First-principles data

crystal; symmetry; system; theory; remark; result; expt.
SnIn3AgAu; Pmm2; -; PET-MAD-S 1.6 (machine-learned potential); -; bulk modulus 57 GPa; -
ZnRbP; P63/mmc; -; WC; -; hole mass (harmonic mean over directions) 0.177 m_e; -
CdNiBa2; R3m; -; DFT (PBEsol); -; volume 37 Å³/atom; -
Hf3SSe2Te3; P3m1; -; r2SCAN+D3(BJ); -; volume 27 Å³/atom; -
CoRuScP2; I-4m2; -; HISS+SOC; -; calculated band gap 0.0 eV; -
Zn6S2Te3Se; P1; -; DFT (PBEsol); without LO-TO splitting; highest zone-center phonon 304 cm-1; -
VAu3Te4; P-43m; -; r2SCAN meta-GGA; -; lowest optical phonon at the zone centre (negative if imaginary) 33.30 cm⁻¹; -
HfSn4Se10; P-3m1; -; optB88-vdW; -; hole mass (harmonic mean over directions) 0.776 m_e; -
Ga4Zn2InMgBa2; C222; under biaxial strain of -1.5% in the (001) plane; r2SCAN meta-GGA; -; volume 23 Å³/atom; -
Zn2Cd4Se5Te; P3m1; pressure: 0.5 GPa; Stillinger-Weber (force field); -; lowest optical phonon at the zone centre (negative if imaginary) 31.08 cm⁻¹; -
Ruddlesden–Popper Ti2Sr3O7; I4/mmm; under biaxial strain of +0.8% in the (001) plane; r2SCAN+D3(BJ)-ATM; -; "lowest optical phonon at the zone centre (negative if imaginary) 56.75 cm⁻¹; mean electronic relative permittivity 4.897; long-wavelength refractive index (mean over directions) 2.213; birefringence (extraordinary less ordinary index) -0.035"; unstrained Ti2Sr3O7 (I4/mmm): electronic permittivity = 4.7 (powder, infrared reflectivity fit)
Sr3PBr3; Pm-3m; -; DFT-LDA; -; "elastic constant C44 12.55 GPa; Poisson's ratio (Hill average) 0.276; longitudinal speed of sound in a polycrystal 4.199 km/s; transverse speed of sound in a polycrystal 2.337 km/s; elastic Debye temperature 246.0 K"; -
NbTaGe2Si2; Amm2; -; HSE06 hybrid DFT; -; density of states within about 0.2 eV of the Fermi level 0.262 states/eV per atom; -
Sc3Sb2S; P-3m1; -; r2SCAN meta-GGA; -; volume 23 Å³/atom; -
MoTiGeSi3; C2; -; DFT (PBEsol); -; "lowest optical phonon at the zone centre (negative if imaginary) 155.2 cm⁻¹; electron-phonon coupling constant λ 0.333; electrons' mean free path at 300 K 7.432 nm"; -
Ag2Ba2SeTeF2; P4mm; -; r2SCAN+D3(BJ)-ATM; -; calculated band gap 1.8 eV; -
ZnPt2Rh; Cmmm; -4.5% biaxial strain in (001), no Poisson relaxation; r2SCAN meta-GGA; -; "mean distance to the nearest neighbour 2.627 Å; shortest distance from Zn to its first shell of neighbours 2.627 Å; longest distance from Zn to its first shell of neighbours 2.742 Å"; -
V2GaYO8; I-4; -; AM05; -; calculated smallest direct gap 1.827 eV; -
Ir4NiCo; P4/mmm; -; r2SCAN meta-GGA; -; "density of states within about 0.2 eV of the Fermi level 1.095 states/eV per atom; spin polarisation near the Fermi level -1.62 %; largest spin moment on one atom 1.846 μB"; -
PtFe2; Fd-3m; -; PBEsol+SOC; -; "density of states within about 0.2 eV of the Fermi level 0.772 states/eV per atom; largest spin moment on one atom 2.251 μB; largest orbital moment on one atom, in size 0.058 μB"; -
CaBiPO6; P312; -; HSE06 hybrid DFT; -; calculated smallest direct gap 3.284 eV; -
La2Mg3; C2/m; -; PET-MAD-S 1.6 (machine-learned potential); doubtful: the cells may differ in a second way, such as a distortion that only some of them made, so their differences needn't come from the stated change; highest zone-centre vibration of the computed cell 235.1 cm⁻¹; -
YIn2AlN4; Pm; -; SevenNet-l3i5 (machine-learned potential); -; bulk modulus 135 GPa; -
SnInCuBa; R3m; -; r2SCAN meta-GGA; -; "density 6.250 g/cm³; mean distance to the nearest neighbour 2.892 Å; lattice constant a 4.517 Å; lattice constant c 19.59 Å; mean distance from the Cu site to its 6 nearest neighbours 2.737 Å"; -